In experiments on Na3MnF6 (P21/c), the volume is 12.55 Å³/atom (diffraction). r2SCAN+U gives sodium hexafluoromanganate(III) (Na3MnF6) [P2_1/c, no. 14] a V/N of 12.4 Å3/atom.

DFT (r2SCAN) gives AuSr2Si3 [Fmmm, no. 69] (no spin) an enthalpy of formation of -0.69 eV per atom.

r2SCAN+rVV10 gives Nb3RbO2N4 [P-1, no. 2] a magnetization M of 0.00 μB per atom.

DFT (r2SCAN) gives SrLiSF [P4/nmm, no. 129] a density of 3.45 g/cm³, an E_compound − E_competing phases of 41 meV per atom and an atomisation energy per atom of 4.58 eV per atom.

r2SCAN+U predicts that FeRe2O8 [C2/m] (remark: the magnetic order is undecided) has a magnetization M of 0.36 μB per atom.

DFT (r2SCAN) gives SnU2N2 [I4/mmm, no. 139] a V/N of 19.3 Å3/atom.

As measured, GaPO4 (P3121) has a band gap of 7.1 eV. DFT-PBE gives gallium orthophosphate (GaPO4) [P-1, no. 2] a theoretical band gap of 4.13 eV.

DFT-PBE predicts that In2Ba3O5Cl2 [I4/mmm, no. 139] has a density of 5.62 g/cm³, an E_compound − E_competing phases of 7 meV per atom and an atomisation energy per atom of 4.61 eV per atom.

As measured, Hg2K (α, Hg2K type, orthorhombic, Imma) has a density of 7.95 g/cm³. DFT (r2SCAN) gives Hg2K [Fd-3m, no. 227] a density of 8.14 g/cm³, an E_compound − E_competing phases of 59 meV per atom, an atomisation energy per atom of 0.83 eV per atom and a total density of states (TDOS) at EF of 0.45 per eV per atom.

r2SCAN+rVV10 gives TiFeO4 [Cmmm, no. 65] an enthalpy of formation of -2.36 eV per atom.

DFT-PBE predicts that LiLa4CuO8 [Cmmm] has an enthalpy of formation of -2.76 eV per atom.

r2SCAN+rVV10 gives Ba4NI2Cl3 [C2, no. 5] a V/N of 36.7 Å3/atom.